DFT results

Within DFT-r2SCAN, CaWO4 in I41/a (at 6 GPa) is found to have an electron effective mass of 3.75 m0. β-germanium nitride (ε_biax = +1% in the (0001) plane) was studied in PET-OMAD-S (machine-learned potential), where its mean atomic volume equals 12.6 Å3/atom. Within PBE+D3(BJ), CdS (cadmium sulfide) in P6_3/mmc is found to have a mean atomic volume of 20.3 Å3/atom. In experiments on CdS (F-43m), the volume is 24.81 Å³/atom (diffraction). Within DFT-PBEsol, HfSiC2 in P6_3mc is found to have an electron effective mass of 0.48 m0. Within PBE+D3(BJ), PtNbHfSe6 in P3m1 is found to have a density of states within about 0.2 eV of the Fermi energy of 0.342 states/eV per atom. PbGe5 in I-4m2 was studied in DFT-PBE, where its density of states within about 0.2 eV of the Fermi energy equals 0.090 states/eV per atom. Within DFT (LDA), a two-dimensional crystal of GeSb2Te4 (GST124) (remark: doubtful) is found to have an electron affinity of 4.84 eV. Ti2YLuO6 in P4/mmm was studied in DFT-PBE, where its density ρ equals 6.542 g/cm3, its avg. NN distance rNN equals 2.092 Å, its cell length a equals 5.470 Å, its c equals 3.866 Å and its Ti-site bond length averaged over the 6 nearest neighbours equals 1.934 Å.